formula & space group & measured & theory & result \\
\hline
Sc4Pt3Ge & R-3m & - & r²SCAN & width of hyperbolic range 0.00 eV; mean interband ε2 from 800 to 2500 nm 29 \\
Zr12AgZn3 & P4/mmm & - & r²SCAN & interband ε2 (0.5 eV) 77; interband ε2 (0.75 eV) 59; interband ε2 (1 eV) 50; interband ε2 (1.25 eV) 44; interband ε2 (1.5 eV) 35; interband ε2 (2 eV) 25 \\
PtIn$_{3}$ & Cmcm, #63 & - & r²SCAN & mean Bader charge (Pt) -1.32 e; mean Bader charge (In) 0.44 e \\
KBe$_{2}$AsH$_{2}$ & Cmcm, #63 & - & r2SCAN shifted to the HSE06 gap & refractive index at 589 nm (along a) 2.12; refractive index at 589 nm (along b) 2.28; refractive index at 589 nm (along c) 2.26 \\
La$_{2}$RhGa & P2$_{1}$/m, #11 & - & r²SCAN & unscreened plasma energy of free electrons 3.00 eV; least unscreened plasma energy over polarisations 2.69 eV; lowest plasmon 11.64 eV; plasmonic quality −ε1/ε2 at 633 nm 0.24; sunlight absorbed by an opaque piece 40 %; daylight through a 10 nm film 31 % \\
CsCuThSe$_{3}$ & Cmcm, #63 & - & r2SCAN+rVV10 & mean electron mass 0.96 m_e \\
TiNi$_{4}$Cu & F$\bar{4}$3m, #216 & - & r²SCAN & wavelength (dip in reflectance) 540 nm; reflectance (dip in reflectance) 59 % \\
C20H25NO5 & P1 & - & r2SCAN+rVV10 shifted to the HSE06 gap & onset of direct absorption at 1 per μm 4.87 eV; calculated onset above band gap 0.03 eV; onset of direct absorption at 10 per μm 4.88 eV; direct absorption at 589 nm 0.00 per μm; efficiency of an ideal solar cell 0.5 μm thick by direct absorption 0.0 % \\
KNiScS$_{3}$ & P2$_{1}$/m, #11 & - & r2SCAN shifted to the HSE06 gap & refractive index at 589 nm (at 5° from b) 1.08; refractive index at 589 nm (at 30° from a) 2.26; refractive index at 589 nm (at 49° from c) 2.99 \\
TlPrIn$_{2}$I$_{6}$ & R3, #146 & - & r2SCAN+rVV10 & mean Bader charge (Tl) 0.62 e; mean Bader charge (Pr) 1.90 e; mean Bader charge (In) 0.66 e; mean Bader charge (I) -0.64 e \\
TlCr$_{3}$Se$_{5}$ & C2/m, #12 & - & r²SCAN & mean Bader charge (Tl) 0.63 e; mean Bader charge (Cr) 1.26 e; mean Bader charge (Se) -0.88 e \\
Ti4CN3 & P2/c & - & r²SCAN & wavelength (dip in reflectance) 540 nm; reflectance (dip in reflectance) 18 % \\
γ-MnO(OH) & P21/c & bulk modulus 91 GPa (powder, high-pressure X-ray diffraction to 10.1 GPa) & r2SCAN+U & gap slope with pressure -27.4 meV/GPa; calculated gap slope with log volume 2.84 eV; calculated least direct gap slope with log volume 3.00 eV; log moment slope with log volume 0.17; hydrostatic bulk modulus 104 GPa \\
C$_{8}$H$_{12}$HgN$_{2}$S$_{2}$ & C2/c, #15 & - & HSE06 & calculated band gap 3.15 eV \\
BaCaCu$_{2}$Zn$_{2}$ & P$\bar{3}$m1, #164 & - & r²SCAN & mean Bader charge (Ba) 1.19 e; mean Bader charge (Ca) 1.34 e; mean Bader charge (Cu) -0.77 e; mean Bader charge (Zn) -0.49 e \\
Sr$_{2}$Pd$_{4}$InSb$_{3}$ & P$\bar{4}$m2, #115 & - & r²SCAN & field gradient Vzz (Sr) 1.50 ×10²¹ V/m²; field gradient's asymmetry (Sr) 0.92; quadrupole coupling size (Sr) 11.0 MHz; highest NQR line (Sr) 1.71 MHz; field gradient Vzz (In) -7.65 ×10²¹ V/m²; field gradient's asymmetry (In) 0.00 \\
ZrMn2SiC & Cmcm & - & r²SCAN & elastic constant (C44) 72.6 GPa; elastic constant (C55) 126 GPa; elastic constant (C66) 78.5 GPa \\
C$_{11}$H$_{10}$N$_{4}$ & P$\bar{1}$, #2 & - & r2SCAN+rVV10 & energy of formation 0.02 eV/atom \\
LaPd$_{4}$CuSb$_{2}$ & R$\bar{3}$m, #166 & - & r²SCAN & field gradient Vzz (La) -1.63 ×10²¹ V/m²; field gradient's asymmetry (La) 0.00; quadrupole coupling size (La) 8.10 MHz; highest NQR line (La) 1.74 MHz; field gradient Vzz (Cu) 0.12 ×10²¹ V/m²; field gradient's asymmetry (Cu) 0.00 \\
Cs$_{2}$LiSnBr$_{5}$ & Cmc2$_{1}$, #36 & - & r2SCAN+rVV10 & energy above hull 23 meV/atom; cohesive energy 3.14 eV/atom; density 4.04 g/cm³; formation energy with spin-orbit coupling -1.569 eV/atom \\
C5H11Cl2NO2PtS & P1 & - & HSE06 & calculated least direct gap 4.51 eV; calculated band gap with spin-orbit coupling 4.31 eV; calculated least direct gap with spin-orbit coupling 4.31 eV \\
CaNiH$_{3}$ & Pm$\bar{3}$m, #221 & - & r²SCAN & calculated band gap 0.00 eV \\
Rb2ThCl8 & C2/m & - & r2SCAN+rVV10 & volume 33.4 Å³/atom \\
LiTlCl$_{4}$ & C2/m, #12 & - & r2SCAN+rVV10 & elastic constant (C44) 13.8 GPa; elastic constant (C55) 12.0 GPa; elastic constant (C66) 7.2 GPa; elastic constant (C15) -2.6 GPa; elastic constant (C25) -1.5 GPa; elastic constant (C35) -8.8 GPa \\